How well do first-principles methods describe hexagonal Rb2GeF6 (P63mc)?

### Lattice constant a
| source | value | notes |
|---|---|---|
| HSE06 hybrid DFT | 6.026 Å | calculated |
| r2SCAN meta-GGA | 5.929 Å | calculated |
| lab | 5.94 Å | Debye-Scherrer X-ray powder diffraction |

### Volume
| source | value | notes |
|---|---|---|
| r2SCAN+rVV10 | 15.67 Å³/atom | calculated |
| DFT (PBE) | 17.81 Å³/atom | calculated |
| r2SCAN meta-GGA | 16.27 Å³/atom | calculated |
| lab | 16.35 Å³/atom | diffraction |

### Lattice constant c
| source | value | notes |
|---|---|---|
| r2SCAN meta-GGA | 9.629 Å | calculated |
| HSE06 hybrid DFT | 9.824 Å | calculated |
| lab | 9.63 Å | hexagonal, Rb2MnF6 type |